{"compound": "tetragonal intermetallic Sn2Al", "space_group": "No. 139", "system": "at the lattice parameters of In2Al", "method": "PBE", "remark": "doubtful: the k-mesh, or the interpolation on it, may be too coarse", "near-Fermi-level density of states (DOS, window half-width ≈ 0.2 eV) [states/eV per atom]": 0.570, "mean Fermi velocity ⟨v_F⟩ [10⁵ m/s]": 10.91}
{"compound": "cubic ordered Mg0.75Zn0.25O", "space_group": "No. 221", "system": "sheared by +1.5% between the [001] and [110] axes", "method": "HSEsol", "calculated energy band gap [eV]": 4.09}
{"compound": "rhombohedral In4AlN3As2", "space_group": "No. 160", "method": "PBE", "cell parameter a [Å]": 3.740, "unit-cell edge length c [Å]": 48.29, "mass density [g/cc]": 5.776, "mean nearest-neighbour (NN) spacing [Å]": 2.241}
{"compound": "tetragonal BiSb (bismuth antimonide)", "space_group": "No. 123", "system": "initial symmetry Pm", "method": "r²SCAN", "formation energy from the elements [eV per atom]": 0.08}
{"compound": "Al2SeS", "space_group": "R3m", "system": "on the lattice of Ga2SeS", "method": "r²SCAN+D3(BJ)", "hole conductivity effective mass (directional harmonic mean) [m_e]": 0.527}
{"compound": "orthorhombic TiVO4 (titanium vanadium oxide)", "space_group": "No. 65", "system": "uniaxial [001] strain of -3%, laterally clamped", "method": "PBE", "mean nearest-neighbour (NN) spacing [Å]": 1.911, "distance from oxygen to the closest atom in its first coordination shell [Å]": 1.901, "longest O bond length in the first coordination shell [Å]": 2.010}
{"compound": "hexagonal MnSe (manganese selenide)", "space_group": "No. 194", "method": "PBE", "remark": "not the ground state", "DOS at the Fermi level [states/eV per atom]": 0.552, "mean Fermi velocity ⟨v_F⟩ [10⁵ m/s]": 3.982, "degree of spin polarisation around E_F [%]": 11.50, "maximum site-projected spin moment [Bohr magnetons]": 3.925}
{"compound": "rutile FeF2", "space_group": "P42/mnm", "system": "+2.25% shear strain between [110] and [001]", "method": "HSE06", "remark": "doubtful: it includes the strain energy of another functional's geometry", "strain-induced change in total energy [meV atom⁻¹]": 0.746}
{"compound": "perovskite KNiF3", "method": "PBE+U", "volume [Å3/atom]": 13.3}
{"compound": "NbSe2 (niobium selenide)", "system": "freestanding sheet", "method": "PBEsol", "remark": "without LO-TO splitting", "top zone-centre optical mode [cm^-1]": 295}
{"compound": "monoclinic HfV2O6 (hafnium vanadium oxide)", "space_group": "No. 5", "method": "PET-OMat-S (machine-learned potential)", "volume [Å3/atom]": 20.2}
{"compound": "hexagonal AlB7N8", "space_group": "No. 187", "system": "pressure: 2 GPa", "method": "PBE+D3", "volume [Å3/atom]": 9.5}
{"compound": "orthorhombic ordered Zr0.75Ti0.25O2", "space_group": "No. 25", "method": "SevenNet-l3i5 (machine-learned potential)", "formation energy from the elements [eV per atom]": -3.18}
{"compound": "MoTe2 (molybdenum telluride)", "system": "freestanding sheet, uniaxial strain ε_yy = +1.6%, y in-plane and ⊥ shortest lattice vector", "method": "LDA", "lowest zone-centre optic mode frequency (negative when imaginary) [cm^-1]": 119.3}
{"compound": "hexagonal Ta2Al3C4 (tantalum aluminum carbide)", "space_group": "No. 194", "system": "uniaxial [1-100] strain of +2%, laterally clamped", "method": "PBEsol", "near-Fermi-level density of states (DOS, window half-width ≈ 0.4 eV) [states/eV per atom]": 0.142, "strain-induced change in total energy [meV atom⁻¹]": 5.895, "uniaxial tensile stress (negative in compression) [GPa]": 8.321}
{"compound": "tetragonal TiO2 (titanium oxide)", "space_group": "No. 137", "method": "r²SCAN", "volume [Å3/atom]": 9.8, "lab value": "TiO2 (P42/mnm): volume = 10.39 Å³/atom (300 K, diffraction)"}